First-principles data

According to DFT-HSE06, Au1 B2 Si1 V4 in Amm2 has a cell volume per atom of 12 Å³ per atom.
According to DFT-PBEsol, Ag1 Fr1 Li2 S2 in C2/m has a cell volume per atom of 31 Å³ per atom.
At the DFT-PBEsol level, Ga2 Pd1 Sc3 in P4/mmm shows a cell volume per atom of 18 Å³ per atom.
According to vdW-DF-cx, CsRbTe3 in Cmc21 has a cell volume per atom of 42 Å³ per atom.
At the rev-vdW-DF2 level, Br4 H4 Hf4 S3 Te1 in R3m shows a cell volume per atom of 19 Å³ per atom.
According to DFT-PBEsol, Ba1 S1 Se1 in Cc has a cell volume per atom of 30 Å³ per atom.
At the DFT-r2SCAN level, Ba1 Fe2 Se4 in I4/m (remark: not the ground state; doubtful) shows a cell volume per atom of 23 Å³ per atom.
According to DFT-PBEsol, Ni2 Si3 V1 in P4̄m2 has a cell volume per atom of 13 Å³ per atom.
In the lab, Fe2O3 (R-3c) shows a volume of 10.06 Å³/atom (diffraction). At the DFT-r2SCAN level, Rh2O3(II)-type Fe2O3 in Pbcn shows a cell volume per atom of 10 Å³ per atom.
In the lab, MnF2 (P42/mnm) shows a volume of 13.11 Å³/atom (diffraction). According to DFT-PBEsol, alpha-PbCl2-type manganese difluoride (remark: not the ground state) has a cell volume per atom of 11 Å³ per atom.
At the DFT-r2SCAN level, Ni1 Ru2 Si2 in Pmma shows a cell volume per atom of 14 Å³ per atom.
According to MACE-MPA-0 (machine-learned potential), Ga1 In2 Te3 in C2/m has a cell volume per atom of 29 Å³ per atom.
At the SevenNet-l3i5 (machine-learned potential) level, LaRuCo2 in R3m shows a cell volume per atom of 18 Å³ per atom.
According to PET-OMat-S (machine-learned potential), Ba1 P2 Zr1 in C2/m has a cell volume per atom of 25 Å³ per atom.
According to DFT-r2SCAN, Y2InGaAl4 in P4/mmm has a cell volume per atom of 20 Å³ per atom.
At the DFT-r2SCAN level, Sr3LaRuZnO8 in Amm2 shows a cell volume per atom of 14 Å³ per atom.
At the r2SCAN+D3(BJ) level, H1 S2 Ta1 in R3m shows a cell volume per atom of 15 Å³ per atom.
According to DFT-r2SCAN, As1 Ge1 P1 Zn1 in Cc has a cell volume per atom of 21 Å³ per atom.
At the DFT-r2SCAN level, B1 In1 N1 P1 in Cm shows a cell volume per atom of 16 Å³ per atom.
Measurements on TiNi3 (P63/mmc) find a volume of 11.67 Å³/atom (diffraction). At the DFT-r2SCAN level, L12 TiNi₃ shows a cell volume per atom of 11 Å³ per atom.
According to DFT-r2SCAN, Cd3S2Se in P63mc has a cell volume per atom of 27 Å³ per atom.
In the lab, Al1 Na1 Se2 (C2/c) shows a volume of 24.88 Å³/atom (diffraction). At the r2SCAN+D3(BJ)-ATM level, Al1 Na1 Se2 in I4/mcm shows a cell volume per atom of 23 Å³ per atom.
As measured, Sr2CeIrO6 (P21/c) has a volume of 14.07 Å³/atom (diffraction). According to DFT-r2SCAN, Sr2CeIrO6 in P21/c (remark: doubtful) has a cell volume per atom of 14 Å³ per atom.
According to DFT-PBEsol, Cl4 Hf1 I2 Tl2 in C2/m has a cell volume per atom of 31 Å³ per atom.
According to SevenNet-l3i5 (machine-learned potential), Pd2 Y3 in P4/mbm has a cell volume per atom of 24 Å³ per atom.
At the DFT-PBEsol level, Si1 Ti5 in R32 shows a cell volume per atom of 16 Å³ per atom.
At the DFT (LDA) level, Co11 Pb4 Si1 in Pm3̄m shows a cell volume per atom of 13 Å³ per atom.
At the DFT-r2SCAN level, Ir1 Rh1 Ti4 in P4/mmm shows a cell volume per atom of 15 Å³ per atom.
According to r2SCAN+rVV10, Ni3Si in Pm-3m has a cell volume per atom of 10 Å³ per atom.
In the lab, KTaO3 (Pm-3m) shows a volume of 12.69 Å³/atom (298 K, diffraction). At the DFT-HSE06 level, KTaO₃ (KTO) in R3̄ shows a cell volume per atom of 15 Å³ per atom.
According to DFT-PBEsol, Cu4 Pd8 Sc3 Y1 in Immm has a cell volume per atom of 15 Å³ per atom.
According to PET-OMat-S (machine-learned potential), Mg1 Rh2 Sn2 Y1 in C2/m has a cell volume per atom of 20 Å³ per atom.